Computed values

Formula; Space group; Case; Theory; Remark; Maximum zone-center phonon frequency (no LO-TO splitting) [cm^-1]; measured
Al3P2Sb; Cm, monoclinic; -; PET-OMAD-S (machine-learned potential); without LO-TO splitting; 422; -
CaRuO4; I41/a; +1% biaxial strain in the (001) plane, other dimensions held; HSE06; without LO-TO splitting; 869; -
V2MoZn; P4/nmm, tetragonal; -; PBEsol; without LO-TO splitting; 295; -
CuNb2S5O; P1, triclinic; -; r2SCAN; without LO-TO splitting; 665; -
ZrW3Se7Te; P3m1, trigonal; -; rVV10; without LO-TO splitting; 280; -
TiNiCuZn; F-43m, cubic; -; PET-OMat-S (machine-learned potential); without LO-TO splitting; 252; -
Y2AuO2; I4/mmm, tetragonal; -; HSE06; without LO-TO splitting; 537; -
S; P3221, trigonal; +1.5% strain applied along the [0001] axis; PET-OMat-S+D3(BJ) (machine-learned potential); without LO-TO splitting; 487; unstrained S (orthorhombic S8, Fddd): highest zone-centre phonon = 470 cm⁻¹ (powder, Raman)
LaGeTaO6; P-31c, trigonal; -; r2SCAN; without LO-TO splitting; 760; -
bridgmanite (MgSiO3); -; -; rigid-ion Morse (force field); without LO-TO splitting; 952; MgSiO3 (R-3): highest zone-centre phonon = 802 cm⁻¹ (powder, 293 K, Raman spectroscopy)
TiZrSnS6; Cm, monoclinic; under biaxial strain of +0.8% in the (001) plane; rVV10; without LO-TO splitting; 342; -
La4Pt4SbP3; Imm2, orthorhombic; same cell size and shape as La4Pt4SbAs3; MACE-MPA-0 (machine-learned potential); without LO-TO splitting; 283; -
SrCa3Ag6Ga2; R3m, rhombohedral; -; PET-OMat-S (machine-learned potential); without LO-TO splitting; 175; -
Ba3As2P4N8O6; P-1, triclinic; +2.4% [001] uniaxial strain, lateral dimensions fixed; r2SCAN; without LO-TO splitting; 1178; -
CdZn6S7; R3m, rhombohedral; [11-20]–[0001] shear strain: +5.4%; HSE06; without LO-TO splitting; 345; -
La2FeAlO6; I4/m, tetragonal; under biaxial strain of -1.5% in the (001) plane; HISS; "not the ground state; without LO-TO splitting"; 798; -